Computed values

At the r2SCAN+rVV10 level, a 2D sheet of ordered SnSe0.5Te0.5 (space group P21/m) (2 layers) shows a mean distance to the nearest neighbour of 2.803 Å, a height between the outermost atoms of 9.160 Å and a mean spacing of the layers of 5.988 Å.
At the r2SCAN meta-GGA level, HfTaTiRuO8 (space group P-1) (remark: doubtful: the cell and its end members may not have kept one structure) shows an energy of mixing from HfTaTi2O8 and HfTaRu2O8 in the C2/m structure of -30.25 meV/atom.
According to SCAN, hexagonal Pd2Si has a density of states within about 0.4 eV of the Fermi level of 0.204 states/eV per atom.
According to DFT (PBEsol), a (100) surface slab of Ag-Cu-Sn compound AgCu2Sn (about 9 Å thick (on the ordered crystal's own axes), with Al for the outermost Sn) has a computed band gap of 0.00 eV.
According to DFT (PBEsol), a substitutional As impurity at the Ge site (site 3 of 7) in ordered Sn0.3125Ge0.6875 (space group Pmm2) (4.55% As) has a lattice constant a of 4.221 Å, a lattice constant b of 16.90 Å, a lattice constant c of 5.967 Å, a mean distance from the doped site to its 4 nearest neighbours of 2.603 Å and a change in volume per atom of 0.816 %.
According to DFT (PBEsol), a substitutional Al impurity at the Si site in Cd1 O4 Si1 Zn1 (space group I212121) (1 in 4) has a substitution energy of 2.51 eV.
Experimentally, WS2 (R3m) has an optical gap of 2.12 eV (nanostructure, 1 layer, 12 K, reflection contrast). According to r2SCAN meta-GGA, a sheet of 3R-WS2 (space group R3m) (1 layer) has a computed band gap of 2.06 eV.
At the optB86b-vdW level, a substitutional Ge impurity at the Sb site (6-fold site) in calcium antimonide CaSb2 (space group P21/m) (1 in 16) shows a density of states within about 0.4 eV of the Fermi level of 0.311 states/eV per atom.
According to PET-OMat-S (machine-learned potential), ordered CdSe0.5Te0.5 (space group P3m1) has a bulk modulus of 39 GPa.
According to DFT (PBE), a (001)-oriented surface of tantalum carbide Ta2C (space group Fd-3m) (6.6 Å film) has a mean distance to the nearest neighbour of 2.158 Å, a distance between the film's outermost nuclei of 4.756 Å and a shortest distance between two atoms of 2.120 Å.
At the DFT (PBE) level, a (010)-oriented surface of ordered Ga0.75Al0.25N (space group Cm) (6.3 Å film) shows an ionization potential of 5.81 eV.
At the DFT (PBEsol) level, a (110)-oriented surface of titanium molybdenum nitride TiMoN (space group I41md) (5.9 Å film) shows a surface energy of 2.96 J/m².
At the DFT-LDA level, a substitutional Cd impurity at the Ga site in α-Ga2O3 (25% Cd) shows a net spin moment of the cell of 1 μB and a largest spin moment on one atom of 0.205 μB.
At the HSE06@PBE level, a (11-20)-oriented surface of ordered Na0.75Li0.25S (space group P-6m2) (4.3 Å film) shows an electron affinity of 1.78 eV.
At the PET-OMat-S+D3(BJ) (machine-learned potential) level, ordered In0.5Ga0.5Se (space group P63mc) shows a shear modulus (Hill average) of 15.74 GPa, a Young's modulus (Hill average) of 40.19 GPa, an elastic constant C11 of 72.38 GPa, an elastic constant C12 of 24.50 GPa, an elastic constant C13 of 11.82 GPa and an elastic constant C33 of 42.22 GPa.
At the BLYP level, a (010)-oriented surface of lead zirconium titanium oxide Pb2ZrTiO6 (space group Amm2) (16.0 Å film) shows an electron affinity of 2.56 eV.